DFT results

Q: What does MACE-MPA-0 (machine-learned potential) give for ilmenite-type cobalt titanate (-3% (10-10) biaxial strain)?
A: The energy difference ΔE with respect to the unstrained lattice is 15.46 meV per atom and the average in-plane stress (σxx + σyy)/2 (tensile > 0) is -7.638 GPa.

Q: What does PBE give for TlInSSe (P4/mmm)?
A: The density of states within about 0.2 eV of the Fermi energy is 0.497 states/eV per atom and the ⟨vF⟩ is 7.251 10⁵ m/s.

Task: estimate the PBE result for TiZrC2 (P4/mmm).
Answer: density of states within about 0.2 eV of the Fermi energy 0.156 states/eV per atom and ⟨vF⟩ 4.829 10⁵ m/s

Q: What does PBEsol give for InCuGa2O4 (P-6m2)?
A: The V/N is 12 A^3/atom.

Q: What does PBEsol give for MgZn2Se3 (P3m1)?
A: The Debye temperature ΘD from the average sound velocity is 256.3 K.

Q: What does HSE06@PBE give for 2H-WSe2 (P63/mmc) (-1.5% biaxial strain in the (0001) plane)?
A: The computed Eg (direct) is 2.334 eV.
Experimentally, unstrained WSe2 (2H, P63/mmc) has a smallest direct gap of 1.71 eV (77 K, A exciton transition energy, exciton binding not added).

Q: What does LDA give for MoSSe (P-6m2) (+2% equibiaxial strain in (0001), other strain components zero) (remark: without LO-TO splitting)?
A: The highest optical phonon frequency at Γ is 452 cm⁻¹.
In experiments on MoSSe (Janus 2H-type monolayer, P3m1), the highest zone-centre phonon is 444 cm⁻¹ (monolayer, 10 K, Raman).

Q: What does PBE give for Pb2ZrSnO6 (R3m)?
A: The mh* (harmonic average over directions) is 0.840 m₀.